Calculated properties

Q: What does PET-MAD-S 1.6 (machine-learned potential) give for InAl2As3 [Imm2] (remark: without LO-TO splitting)?
A: The highest optical phonon frequency at Γ is 349 cm^-1.

Q: What does LDA give for Ge2MnSe4 [R-3m]?
A: The electronic density of states near the Fermi level (within about 0.2 eV) is 0.535 states/eV per atom, the spin polarization around the Fermi energy is -4.27 % and the maximum site-projected spin moment is 2.977 μB.

Q: What does r²SCAN give for Ti3Pt2PdZn2Al [Amm2]?
A: The V/N is 15.0 A^3/atom.

Task: estimate the optPBE-vdW result for Hf4CoAg [P4/mmm].
Answer: total magnetic moment per atom 0.07 μB per atom

Task: estimate the r²SCAN result for LaInF6 [Fm-3m] ((001)-plane biaxial strain: +2%).
Answer: minimum optical phonon frequency ω_min at the Γ point (imaginary modes negative) 50.93 cm^-1, orientationally averaged electronic relative permittivity εr,∞ 1.950, zero-frequency electronic refractive index (directional average) 1.396 and birefringence (ne − no) -0.001

Task: estimate the rSCAN result for Na2AuCl [Fm-3m].
Answer: formation energy from the elements -0.96 eV per atom

Experiment gives unstrained Si (4-layer polytype, P63/mmc) a highest zone-centre phonon of 516 cm⁻¹ (powder, Raman at room temperature).
Q: What does GFN1-xTB (tight binding) give for hexagonal diamond Si [P63/mmc] (uniaxial strain ε = -0.5% along [0001]) (remark: without LO-TO splitting)?
A: The highest optical phonon frequency at Γ is 441 cm^-1.

As measured, HgTe (F-43m) has a density of 8.17 g/cm³.
Q: What does PBEsol give for HgTe [Pmmn]?
A: The density is 7.293 g/cc, the nearest-neighbor distance averaged over all atoms is 2.785 Å, the unit-cell parameter a is 4.588 Å, the b-axis length is 14.43 Å, the c is 6.770 Å and the mean bond length between the Te site and its 4 nearest neighbours is 2.848 Å.

Q: What does HSE06 give for YCoAl2 [Cmcm] (in the YPdAl2 lattice)?
A: The electronic density of states near the Fermi level (within about 0.2 eV) is 0.570 states/eV per atom.

Q: What does PBEsol give for KLiPdCl6 [P312] (-2.4% biaxial strain in the (11-20) plane)?
A: The V/N is 25.5 A^3/atom.

Task: estimate the r²SCAN result for ordered AlP0.75As0.25 [I-42m] (uniaxial strain ε = +2.4% along [001]).
Answer: strain energy 3.512 meV/atom and uniaxial stress σ (positive in tension) 2.292 GPa

Q: What does LDA give for MgRuIrGa [F-43m]?
A: The V/N is 13.6 A^3/atom.